formula & space group & system & method & remark & result & experimental value \\
\hline
ZnHgAs4 & F222 & - & r2SCAN meta-GGA & - & density of states within about 0.4 eV of the Fermi energy 0.099 states/eV per atom & - \\
(110)-oriented Fe1 Pd4 Pt4 surface & #139 & 11.6 Å film & vdW-DF-cx & - & electron work function 5.1 eV & - \\
(001)-oriented Ba5 Sb4 surface & #64 & 9.0 Å film & HSE06 hybrid DFT & - & CBM depth below vacuum 1.4 eV & - \\
Fe3 Sb2 Ti2 & #160 & Bi$_{\mathrm{Sb}}$ (13-fold site), 1 in 8 & HSE06 hybrid DFT & - & calculated largest spacing between adjacent energy levels near the Fermi level 1.686 eV; calculated E$_{LUMO}$ − E$_{HOMO}$ 1.686 eV & - \\
InAl4P3Sb2 & R3m & - & r2SCAN meta-GGA & - & calculated lowest direct bandgap 0.948 eV & - \\
TiTaNi2Si2 & Amm2 & (010) surface, 3.9 Å film & HSE06 hybrid DFT & - & density of states within about 0.2 eV of the Fermi energy 0.701 states/eV per atom & - \\
NaH$_3$N$_2$C$_2$O$_3$ & #11 & As$_{\mathrm{O}}$ (site 1 of 3), 1 in 12 & HSE06 hybrid DFT & - & substitutional energy 3.9 eV & - \\
(111)-oriented L12 YPd$_3$ surface & - & 7.0 Å film & HSE06 hybrid DFT & - & density of states within about 0.2 eV of the Fermi energy 0.247 states/eV per atom & - \\
(10$\bar{1}$0)-oriented Ca2 Pd1 surface & #189 & 13.6 Å film & DFT (PBEsol) & - & E$_{surf}$ 0.6 J/m^2 & - \\
Sr3NBi & Pm-3m & - & PBEsol+D3(BJ) & - & calculated largest spacing between adjacent energy levels near the Fermi level 0.203 eV; calculated E$_{LUMO}$ − E$_{HOMO}$ 0.203 eV & band gap 0.89 eV (powder, diffuse reflectance) \\
Ge1 La2 Ni2 Si1 & #99 & As$_{\mathrm{Si}}$, 1 in 4 & BEEF-vdW & - & substitutional energy -0.7 eV & - \\
O3 Ru1 Sr1 & #194 & - & HSE06 hybrid DFT & - & calculated band gap E$_g$ 0.0 eV & O3 Ru1 Sr1 (phase not stated): band gap 0 eV (metallic, no gap) \\
Au1 Cu5 Sn6 & #164 & - & r2SCAN meta-GGA & - & lattice constant a 4.173 Å; cell length c 15.39 Å & - \\
(11$\bar{2}$0)-oriented Al1 As3 Ga1 In1 surface & #156 & 8.2 Å film & DFT (PBEsol) & - & ionisation energy 5.1 eV & - \\
Ag2 Pd9 Sn1 & #123 & neutral He$_{\mathrm{i}}$, 24-atom cell & r2SCAN meta-GGA & - & density of states within about 0.4 eV of the Fermi energy 0.770 states/eV per atom & - \\
La2Pt4Al3Si & P-4m2 & Au substituting for Pt (site 1 of 3), 1 in 16 & r2SCAN meta-GGA & doubtful & substitutional energy 1.0 eV & - \\
(010)-oriented LiC$_2$HO$_2$ surface & #2 & 4.7 Å film & HSE06@PBE & - & calculated lowest direct bandgap 4.524 eV & - \\
(11$\bar{2}$0)-oriented At1 O6 Rh1 Sr1 surface & #149 & 5.4 Å film & HSE03 & - & CBM depth below vacuum 4.1 eV & - \\
Al8 Mo2 Nb1 & #12 & - & r2SCAN+D3(BJ)-ATM+SOC & - & density of states within about 0.4 eV of the Fermi energy 0.350 states/eV per atom & - \\
ordered Na$_{0.5}$Li$_{0.5}$O & #8 & - & HSE06 hybrid DFT & - & calculated band gap E$_g$ 3.5 eV & - \\
(110)-oriented Cu1 Pt1 Sc1 surface & #107 & 9.5 Å film & r2SCAN meta-GGA & - & electron work function 3.9 eV & - \\
Ba3 S1 Se2 & #15 & neutral V$_{\mathrm{Se}}$ (site 1 of 2), 36-atom cell & r2SCAN meta-GGA & doubtful: the moment doesn't fit the electron count, so bands are partly filled on this k-mesh & net magnetic moment of the simulation cell (spin only) 0.906 Bohr magnetons; largest local spin magnetic moment μ$_{spin}$ 0.023 Bohr magnetons & - \\
AuI & Fddd & - & DFT-LDA & - & calculated largest spacing between adjacent energy levels near the Fermi level 1.842 eV; calculated E$_{LUMO}$ − E$_{HOMO}$ 1.842 eV & - \\
Ca5 In2 & #15 & neutral V$_{\mathrm{Ca}}$ (13-fold site), 28-atom cell & r2SCAN meta-GGA & - & average outward movement of the atoms coordinating the defect site -0.023 Å; greatest distance moved by any host atom 0.390 Å & - \\
(100)-oriented Al2 Ca1 Te4 surface & #97 & 12.0 Å film & PET-MAD-S 1.6 (machine-learned potential) & - & E$_{surf}$ 0.1 J/m^2 & - \\
rock-salt SrO & #225 & Si$_{\mathrm{O}}$, 1 in 16 & DD-r2SCANH & doubtful & calculated largest spacing between adjacent energy levels near the Fermi level 1.766 eV & undoped SrO (Fm-3m): band gap 6.0 eV \\
(001)-oriented K1 O6 Sc1 Ti2 surface & #15 & 11.7 Å film & HSE06 hybrid DFT & - & E$_{surf}$ 0.7 J/m^2 & - \\
Ba3Ti2MnO9 & P-3m1 & neutral Li interstitial, 45-atom cell & DFT (PBEsol) & - & net magnetic moment of the simulation cell (spin only) 8 Bohr magnetons; largest local spin magnetic moment μ$_{spin}$ 2.277 Bohr magnetons & - \\
Cd1 Cl4 Cu1 H8 O4 & #2 & - & HSE06 hybrid DFT & doubtful & calculated largest spacing between adjacent energy levels near the Fermi level 3.327 eV & - \\
Al1 In2 Sc5 & #69 & Zn$_{\mathrm{Al}}$, 1 in 4 & r2SCAN meta-GGA & - & substitutional energy 0.6 eV & - \\
(100)-oriented Nb1 O4 Sr2 surface & #139 & 4.0 Å film & HSEsol & - & density of states within about 0.2 eV of the Fermi energy 0.384 states/eV per atom & - \\
O6 Pb2 Ti1 Zr1 & #8 & neutral V$_{\mathrm{Pb}}$ (5-fold site), 40-atom cell, from the pure elements & MACE-MPA-0 (machine-learned potential) & - & defect formation energy 3.1 eV & - \\